compound  symmetry  system  theory  remark  result  experiment
Ge2S3SbScSe2  Cm, no. 8  -  HSE  -  mass density 4.248 g/cm^3; mean nearest-neighbor separation 2.485 Å; lattice parameter a 12.50 Å; lattice parameter b 5.508 Å; lattice parameter c 8.787 Å; interaxial angle β in the conventional cell 133.0 deg  -
La2ZnGa  Pmm2  -  optB88-vdW  doubtful: it includes the strain energy of another functional's geometry  heat of formation -0.44 eV per atom  -
AuBr4Tl  C2/m, no. 12  biaxially strained by -1.5% in the (010) plane  LDA  doubtful: differences from other cells or methods may come from unequal k-meshes, smearings or other settings; without LO-TO splitting  highest optical phonon frequency at Γ 236 cm⁻¹  -
CsIO3  R3m  -  HSE  -  volume 21.3 Å^3/atom  volume = 20.37 Å³/atom (296 K, diffraction)
AgScSe2  R3m, no. 160  uniaxially strained by +1.5% along [0001]  PET-OMat-S+D3(BJ) (machine-learned potential)  -  E_strained − E_unstrained 1.292 meV atom⁻¹; uniaxial normal stress (compression negative) 1.251 GPa  -
GeO8SrTa2  C2/m, no. 12  -  r²SCAN  -  lowest q = 0 optical phonon frequency ν_opt (minus sign if imaginary) 60.47 cm⁻¹; mean clamped-ion dielectric constant 3.244; polarization-averaged long-wavelength refractive index 1.801  -
Zr4GeSi  I422  -  SG4  -  heat of formation -0.87 eV per atom  -
CaMg2O6W  R3, no. 146  -  r²SCAN  -  max. Γ phonon freq. (computed cell) 797.1 cm⁻¹  -